Calculated properties

Q: What does r2SCAN meta-GGA give for ThGe2 (space group Cmcm)?
A: The ΔH_f is -0.6 eV/atom.

Task: estimate the r2SCAN meta-GGA result for TaMoN2 (space group C2/m).
Answer: total magnetic moment per atom 0.0 μB/atom

Task: estimate the r2SCAN meta-GGA result for Ce7BiO16 (space group Fm-3m).
Answer: G 75 GPa and E 198 GPa

Task: estimate the r2SCAN meta-GGA result for NaHfPd6 (space group P4/mmm).
Answer: D_calc 11.01 g/cm³, energy relative to competing phases 38 meV per atom, cohesive energy 4.49 eV/atom and D(E_F) 0.74 per eV per atom

Task: estimate the a calculation of effective masses (r2SCAN on HSE06's structure, without spin-orbit coupling) result for Pb2HfSnO6 (space group R3).
Answer: splitting between the top two valence bands at the VBM 0.52 eV

Q: What does r2SCAN meta-GGA give for Nb3SiC (space group Cmcm)?
A: The incompressibility is 231 GPa.

Q: What does r2SCAN meta-GGA give for the (11-21) face of CsZnP (space group P6_3/mmc)?
A: The specific surface energy is 0.3 J/m².

Task: estimate the r2SCAN meta-GGA result for Zn7Ge(SH)16 (space group C2).
Answer: incompressibility 13 GPa

Task: estimate the r2SCAN+U result for KNaBaCu4O8 (space group Amm2).
Answer: flatness of the equilibrium crystal habit 1.59, Wulff area ratio A_{hkl}/A_total for the dominant form 84 %, mean surface energy of the equilibrium morphology 0.44 J/m² and E_f of a 5 nm nanoparticle -1.187 eV/atom

Q: What does r2SCAN meta-GGA give for Sc2Fe2RuAl (space group Cmcm)?
A: The D_calc is 5.82 g/cm³, the energy relative to competing phases is 27 meV per atom, the cohesive energy is 4.95 eV/atom and the D(E_F) is 0.61 per eV per atom.

Q: What does r2SCAN+rVV10 give for CaV2O6 (space group C2/m)?
A: The ΔH_f is -2.8 eV/atom.
In experiments on it, the formation enthalpy is -2330 kJ/mol, or -2.683 eV/atom (298 K).

Q: What does r2SCAN meta-GGA give for ordered Hf0.5Zr0.5Ni (space group Pmc2_1)?
A: The volume is 16 Å^3/atom.

Task: estimate the r2SCAN meta-GGA result for CaMgAlPN4 (space group P31).
Answer: G 106 GPa and E 260 GPa

Q: What does HSE06 hybrid DFT give for Cs3Mg2F7 (space group I4/mmm)?
A: The calculated band gap is 8.8 eV.

Q: What does r2SCAN meta-GGA give for the (111) surface of CeZr6Sn16TcO48 (space group C2/m)?
A: The specific surface energy is 1.2 J/m².

Task: estimate the rev-vdW-DF2 result for (AsF5)15(COF4) (space group Cm).
Answer: calculated band gap 3.2 eV

Q: What does r2SCAN meta-GGA give for Ce6InO12 (space group P-3m1) (remark: the magnetic order is undecided)?
A: The total magnetic moment per atom is 0.1 μB/atom.

Task: estimate the r2SCAN meta-GGA result for the (001) face of Ta35WN18 (space group P1).
Answer: specific surface energy 2.9 J/m²

Q: What does r2SCAN meta-GGA give for La6Pd7Se3 (space group P4/mmm)?
A: The D_calc is 7.98 g/cm³, the energy relative to competing phases is 18 meV per atom, the cohesive energy is 5.10 eV/atom and the D(E_F) is 0.36 per eV per atom.

Q: What does r2SCAN meta-GGA give for the (211) surface of RuIr2Ge7 (space group I4/mmm)?
A: The work function φ is 4.5 eV.

Task: estimate the r2SCAN meta-GGA result for NaYOs3Si3 (space group P4/nmm).
Answer: total magnetic moment per atom 0.0 μB/atom

Task: estimate the r2SCAN meta-GGA result for Ba2PdGaO2 (space group P4/nmm).
Answer: D_calc 6.67 g/cm³, energy relative to competing phases 56 meV per atom, cohesive energy 4.79 eV/atom and D(E_F) 0.14 per eV per atom

Q: What does r2SCAN+U+rVV10 give for MnCrHfO7 (space group P-3)?
A: The D_calc is 5.40 g/cm³.

Task: estimate the DD-r2SCANH with spin-orbit coupling result for Li2Al2W3TeO16 (space group P1).
Answer: calculated band gap 5.3 eV

Q: What does r2SCAN meta-GGA give for BiFeBr4 (space group P4/nnc)?
A: The largest site-resolved magnetic moment is 3.45 μ_B, the saturation magnetic polarisation J_s is 0.00 T and the FM stabilisation energy against the most favourable competing order is -6 meV per magnetic atom.

Q: What does r2SCAN+rVV10 give for LuBi2InS6 (space group Pmn2_1)?
A: The ΔH_f is -1.0 eV/atom.

Task: estimate the HSE06 hybrid DFT result for Ba12TiO8(O2)6 (space group P-4).
Answer: calculated band gap 3.2 eV

Task: estimate the r2SCAN meta-GGA result for Cu15Sb4BTe20 (space group I-4) (slab: large).
Answer: ΔE_ads(H2O) at the r²SCAN level -0.36 eV, ΔE_ads(NH3) at the r²SCAN level -1.31 eV and r2SCAN adsorption energy difference (H2O minus NH3) 0.96 eV

Task: estimate the HSE06 hybrid DFT result for ordered GeSe0.5S0.5 (space group P2_1/m).
Answer: calculated band gap 1.4 eV
Experimentally, GeSe0.5S0.5 (alloy, Pnma) has a band gap of 1.28 eV (optical absorption).

Task: estimate the DFT-LDA result for FeCoAs (space group P-62m) (compare: mixture).
Answer: LDA equilibrium volume 11.50 Å^3/atom, LDA formation energy -0.156 eV/atom and maximum local magnetic moment (LDA) 1.89 μ_B

Task: estimate the r2SCAN meta-GGA result for PdAuBe2 (space group Fm-3m).
Answer: D_calc 11.18 g/cm³, energy relative to competing phases 15 meV per atom, cohesive energy 4.12 eV/atom and D(E_F) 0.30 per eV per atom

Q: What does r2SCAN meta-GGA give for SrO2 (space group I4/mmm)?
A: The calculated E_g^dir is 3.48 eV.